Q: What does PET-OMat-S+D3(BJ) (machine-learned potential) give for MgHgSe2 (space group Pm) (-0.5% biaxial strain in the (001) plane)?
A: The V/N is 27 Å³ per atom.

Task: estimate the PBEsol result for CrCuSeTe (space group P3m1) (+1.6% uniaxial strain along [0001], other dimensions held).
Answer: DOS near EF (about ±0.2 eV) 0.276 states/eV per atom, mean carrier speed at the Fermi energy 3.284 10⁵ m/s, spin polarisation of the electronic states near the Fermi level 69.58 %, maximum site-projected spin moment 2.950 μB and elastic strain energy 1.204 meV per atom

Q: What does RPBE give for Zr2Nb3C2N3 (space group I4mm) (-3% biaxial strain in the (100) plane)?
A: The DOS near EF (about ±0.2 eV) is 0.400 states/eV per atom.

Task: estimate the PBEsol result for Fe6PtNi (space group P-6m2).
Answer: total magnetic moment per atom 0.8 μB/atom

Task: estimate the r2SCAN result for Nb3WO8 (space group P2/m) (+2% equibiaxial strain in (001)).
Answer: cell length a 5.059 angstrom, b-axis length 2.886 angstrom, unit-cell parameter c 9.678 angstrom, calculated density 6.940 g/cc, avg. NN distance rNN 2.002 angstrom and minimum first-shell coordination distance d_min of Nb 2.003 angstrom

Q: What does MS2 give for NaMnH3 (space group Pm-3m) (+1.5% equibiaxial strain in (111)) (remark: not the ground state)?
A: The maximum site-projected spin moment is 4.005 μB.

Task: estimate the GW (G₀W₀@PBE) result for RuSe2 (space group Pnnm).
Answer: calculated electronic band gap 0.6 eV
Experiment gives RuSe2 (Pa-3) a band gap of 0.76 eV (single crystal, optical absorption).

Q: What does MACE-MPA-0+D3(BJ) (machine-learned potential) give for GaInO3 (space group R32) (+0.75% uniaxial strain along [0001])?
A: The elastic strain energy is 0.395 meV per atom and the stress along the uniaxial loading direction (positive for tension) is 1.493 GPa.

Task: estimate the PBEsol result for HfSnSi2O8 (space group I-4m2) (+2% equibiaxial strain in (110)).
Answer: V/N 11 Å³ per atom

Task: estimate the TPSS result for Sn2SSe3 (space group P3m1).
Answer: calculated electronic band gap 0.6 eV

Q: What does PBEsol give for CdZn3Se4 (space group R3m)?
A: The V/N is 24 Å³ per atom.

Task: estimate the PET-OMat-S (machine-learned potential) result for HfTa2Fe (space group P4/mmm).
Answer: lowest optical phonon frequency at Γ (imaginary shown as negative) 90.08 1/cm

Task: estimate the PBE result for In3AlO6 (space group R3).
Answer: B0 163 GPa

Q: What does AM05 give for B2 CdAu (space group Pm-3m)?
A: The V/N is 18 Å³ per atom.
In experiments on it, the volume is 18.30 Å³/atom (diffraction).

Task: estimate the PBE result for a freestanding sheet of NbO2.
Answer: DOS near EF (about ±0.2 eV) 0.761 states/eV per atom

Q: What does PBEsol give for PbZnTe2 (space group P-4m2) (remark: without LO-TO splitting)?
A: The highest Γ-point phonon frequency is 157 1/cm.

Q: What does PBE+U give for Gd2CoSi3 (space group P6/mmm)?
A: The V/N is 19 Å³ per atom.

Q: What does vdW-DF-C09 give for SnHgS2 (space group P4/mmm)?
A: The V/N is 22 Å³ per atom.

Task: estimate the optB88-vdW result for TaSnMo2Se8 (space group P-6m2).
Answer: V/N 23 Å³ per atom

Q: What does SevenNet-0 (machine-learned potential) give for ScAl2N3 (space group Cm) (uniaxial strain ∥ [100]: -1.2%)?
A: The elastic strain energy is 0.973 meV per atom and the stress along the uniaxial loading direction (positive for tension) is -2.183 GPa.

Q: What does PBEsol give for Cu2MgSiO4 (space group P-3m1) (under 9 GPa pressure) (remark: doubtful)?
A: The DOS near EF (about ±0.2 eV) is 0.259 states/eV per atom.

Q: What does PBEsol give for La2GeSiO7 (space group Cm) (in the unit cell of In2GeSiO7)?
A: The lowest optical phonon frequency at Γ (imaginary shown as negative) is -48.78 1/cm, the mean clamped-ion dielectric constant is 4.000 and the long-wavelength index of refraction (isotropic average) is 2.000.

Q: What does PBE give for BaLa3Sb3S (space group P-6m2) (under 6 GPa pressure)?
A: The V/N is 36 Å³ per atom.

Task: estimate the PBE0 result for AuCrO2 (space group R-3m) (in the unit cell of AgCrO2).
Answer: calculated electronic band gap 2.7 eV

Task: estimate the PBEsol result for Mg3SeTe2 (space group I-4m2) (remark: doubtful).
Answer: hole conductivity effective mass (directional harmonic mean) 0.430 mₑ

Task: estimate the r2SCAN result for NiSe (space group P4_2/mmc) (uniaxial strain ∥ [001]: +1.5%) (remark: without LO-TO splitting).
Answer: highest Γ-point phonon frequency 312 1/cm

Task: estimate the LDA result for VMoO5 (space group P4/n) (-2.4% equibiaxial strain in (001)).
Answer: calculated electronic band gap 0.0 eV
When unstrained VMoO5 (P4/n) is measured, the optical gap is 0.9 eV (direct allowed extrapolation, lower of two edges, photoacoustic spectroscopy).

Task: estimate the PBE result for calcite-type GaBO3 (space group R-3c).
Answer: cell length a 4.632 angstrom, unit-cell parameter c 14.43 angstrom, calculated density 4.775 g/cc and avg. NN distance rNN 1.514 angstrom
When GaBO3 (R-3c) is measured, a = 4.571, c = 14.192 Å (single crystal, 293 K, single-crystal X-ray diffraction).

Task: estimate the LDA result for InB2As3 (space group P3m1).
Answer: DOS near EF (about ±0.2 eV) 0.298 states/eV per atom

Task: estimate the rVV10 result for ScGe2SbTe5 (space group P3m1) (-0.8% equibiaxial strain in (0001)).
Answer: out-of-plane strain normal to (0001) 0.646 %

Q: What does LDA give for tetragonal SrTiO3?
A: The V/N is 11 Å³ per atom.
When it is measured, the volume is 11.84 Å³/atom (diffraction).

Task: estimate the PBEsol result for Cd3HgSe4 (space group Pm).
Answer: formation energy from the elements -0.5 eV atom⁻¹